DFT results

compound & symmetry & experiment & theory & average volume per atom [Å³ per atom] \\
\hline
LuZnPSe & P3m1 & - & r2SCAN & 21.8 \\
Na4Ag3F8 & Cmmm & - & r2SCAN & 13.9 \\
Ho$_{3}$Hg & No. 11 & - & r2SCAN & 28.1 \\
Li2LaMg & F-43m & - & r2SCAN & 26.7 \\
Ba2CuOsO6 & I4/mmm & - & r2SCANh & 13.2 \\
BaTaSe$_{3}$ & No. 194 & - & r2SCAN & 26.7 \\
ScPt$_{3}$ & No. 194 & ScPt3 (Pm-3m): volume 15.45 Å³/atom (diffraction) & PBE & 16.1 \\
K$_{2}$AgSb & No. 63 & K2AgSb (C2221): volume 33.97 Å³/atom (diffraction) & r2SCAN & 34.2 \\
SrBe$_{3}$O$_{4}$ & No. 190 & volume 10.21 Å³/atom (diffraction) & r2SCAN+rVV10 & 10.1 \\
LiBiS$_{2}$ & No. 141 & - & HSE06+D3 & 20.2 \\
Pb$_{2}$FeRuO$_{6}$ & No. 146 & - & r2SCAN+rVV10 & 12.2 \\
LiTlO2 & I41/amd & - & r2SCAN & 12.0 \\
cesium dicyanamide (CsC$_{2}$N$_{3}$) & No. 146 & - & r2SCAN & 15.6 \\
AlCr2Ta3O12 & I41md & - & r2SCAN+U & 10.7 \\
briartite (Cu$_{2}$FeGeS$_{4}$) & - & volume 18.63 Å³/atom (diffraction) & r2SCAN & 18.4 \\
Ba2TiO4 & Ama2 & Ba2TiO4 (P21/c): volume 17.61 Å³/atom (diffraction) & r2SCAN & 18.5 \\
CaNiV$_{2}$O$_{5}$ & No. 20 & - & r2SCAN+U & 10.4 \\
CdSi$_{2}$S$_{5}$ & No. 5 & - & HSEsol & 21.8 \\
strontium monochloride (SrCl) & No. 225 & - & PBE & 29.3 \\
Sc$_{2}$Th$_{2}$Sn$_{2}$O$_{3}$ & No. 139 & - & r2SCAN & 19.6 \\
PdSeO4 & C2/c & - & HSE06 & 16.2 \\
EuScO$_{3}$ & No. 148 & EuScO3 (Pnma): volume 12.59 Å³/atom (diffraction) & r2SCAN & 13.5 \\
Pb$_{2}$ZrO$_{4}$ & No. 139 & - & r2SCAN+rVV10 & 15.9 \\
EuCrReB$_{6}$ & No. 44 & - & PBE & 9.8 \\
MgMn$_{5}$As$_{4}$ & No. 115 & - & r2SCAN & 21.2 \\
Sr2LaVO6 & Cmc21 & - & r2SCAN & 16.4 \\
MgMoO$_{3}$(SeO$_{3}$) & No. 173 & - & r2SCAN+U & 14.3 \\
Cd$_{2}$Si$_{7}$P$_{7}$Te$_{2}$ & No. 147 & - & r2SCAN+rVV10 & 24.0 \\
Na$_{2}$ZnSn$_{5}$ & No. 5 & - & r2SCAN & 28.4 \\
NaAg2F6 & P1 & - & HSE06 & 16.3 \\
LiCu$_{3}$Ti$_{2}$O$_{6}$ & No. 12 & - & r2SCAN & 11.0 \\
α-PbO2-type manganese(II) fluoride & - & MnF2 (P42/mnm): volume 13.10 Å³/atom (diffraction) & r2SCAN & 12.8 \\